DFT results

scheelite-type BaMoO4; DD-r2SCANH; computed VBM–CBM gap: 7.04 eV; vs measured: optical gap = 4.43 eV (at an unstated temperature, by optical absorption, on a single crystal)
Ge7C (Pmm2); MS0 (remark: doubtful: the cell isn't fully relaxed); electronic DOS in a window of about ±0.2 eV centered on the Fermi energy: 0.036 states/eV per atom
K2TeBr4I2 (C2/m); HSEsol; computed VBM–CBM gap: 2.54 eV
Au2 Cs1 P1 (I41/amd, tetragonal); SOGGA11 (remark: doubtful); reciprocal of the direction-averaged inverse hole effective mass: 0.736 m_e
Co4 Cu1 Zr1 (F-43m, cubic), spin-parallel state; DFT (PBEsol); mean atomic volume: 12.2 Å³ per atom
Cd2 Ga1 Li1 S4 (I-4, tetragonal), (001) biaxial strain, ε = +1.5%; hybrid DFT (HSE06); mean atomic volume: 22.8 Å³ per atom
Ge1 Ir2 Si3 Ti4 (Amm2, orthorhombic); r2SCAN+SOC; electronic DOS in a window of about ±0.4 eV centered on the Fermi energy: 0.496 states/eV per atom
Br2 Li4 O1 (I4/mmm, tetragonal), (110) biaxial strain, ε = +2%; hybrid DFT (HSE06); average electron effective mass: 0.42 m_e
C1 O1 S1 (R3m, rhombohedral); GW (G0W0@HSE06); computed VBM–CBM gap: 9.12 eV
Sc3BiO (Pm-3m); LAK; formation enthalpy: -1.27 eV/atom
Ca2Cu2ZnO2S2 (I4/mmm); DFT (r2SCAN); mean atomic volume: 14.6 Å³ per atom
Hg1 Mg3 Se4 (Pmm2, orthorhombic); HSEsol; average electron effective mass: 0.18 m_e
C3 N1 Ti3 V1 (R3m, rhombohedral); DFT (PBEsol); formation enthalpy: -1.10 eV/atom
PSF3 (Pmn21); rev-vdW-DF2; average electron effective mass: 0.63 m_e
YSc4GaN6 (P3m1); GW (G0W0@HSE06); computed minimum direct energy gap: 2.278 eV
CoAgAl6 (P-6m2); SCAN; electronic DOS in a window of about ±0.2 eV centered on the Fermi energy: 0.489 states/eV per atom